{"formula": "orthorhombic ZrTiTaGe2", "sg": "Cmmm", "xc": "AM05", "calculated E_gap [eV]": 0.00}
{"formula": "HfNb2Sn", "sg": "P21/m", "case": "(100) surface, 4.2 Å film", "xc": "r2SCAN+SOC", "calculated E_gap [eV]": 0.00}
{"formula": "orthorhombic YTaN2", "sg": "Pnma", "xc": "HSE06", "calculated E_gap [eV]": 0.00}
{"formula": "ZrICl", "sg": "C2/m", "xc": "HISS", "calculated E_gap [eV]": 1.21}
{"formula": "rhombohedral MgSc2Se", "sg": "R-3m", "xc": "r2SCAN", "calculated E_gap [eV]": 0.00}
{"formula": "tetragonal BaAu2GaGe (100)", "sg": "P4/nmm", "case": "film thickness 6.9 Å", "xc": "LDA", "calculated E_gap [eV]": 0.00}
{"formula": "CaSn2", "case": "(10-10) film, about 12 Å thick, with Ge for the outermost Sn", "xc": "HSEsol", "calculated E_gap [eV]": 0.00}
{"formula": "hexagonal niobium monocarbide", "sg": "P-6m2", "lab value": "NbC (Fm-3m): band gap 0 eV (a metal, no gap)", "xc": "r2SCAN+rVV10", "calculated E_gap [eV]": 0.00}